First-principles data

Calculations on YSc3Al2N6 [No. 5] (+2% (001) biaxial strain) with DFT-PBEsol yield a calculated electronic band gap of 0.43 eV.
Calculations on Cs2RbSn3I9 [P-3m1] with HSE06@PBE yield a calculated electronic band gap of 0.77 eV.
Calculations on WMoS4 [No. 187] with B3LYP yield a calculated electronic band gap of 1.83 eV. In experiments on WMoS4 (alloy, P63/mmc), the band gap is 1.4 eV (photoluminescence at ambient conditions).
With DFT-PBEsol, we obtain for GaAl7As8 [No. 12] a calculated electronic band gap of 0.00 eV.
With DFT-PBE, we obtain for Sc3InN4 [No. 166] (+0.8% (0001) biaxial strain) a calculated electronic band gap of 0.73 eV.
Calculations on Cd2AsCl [R3m] with WC yield a calculated electronic band gap of 0.00 eV.
Calculations on W4CoNi [R-3m] (at 9 GPa) with DFT (r2SCAN) yield a calculated electronic band gap of 0.00 eV.
With DFT-PBE, we obtain for Fe2Co3Ni2 [No. 107] (+3.6% axial strain in the [110] direction) a calculated electronic band gap of 0.00 eV.
With hybrid DFT (HSE06), we obtain for α-YbH2 (-1% axial strain in the [100] direction) (remark: 4f levels left out) a calculated electronic band gap of 3.69 eV.
With DFT-PBE, we obtain for WMo [Cmmm] (+2% biaxial strain in the (010) plane) a calculated electronic band gap of 0.00 eV.
Calculations on orthorhombic BaTiO3 with DFT-PBEsol yield a calculated electronic band gap of 2.10 eV. Measurements on BaTiO3 (tetragonal perovskite) find a band gap of 3.2 eV (approximate value).
Calculations on gamma-CuBr [F-43m] (+1% biaxial strain in the (111) plane) with HSEsol yield a calculated electronic band gap of 2.00 eV. In experiments on unstrained CuBr (F-43m), the band gap is 3.0 eV.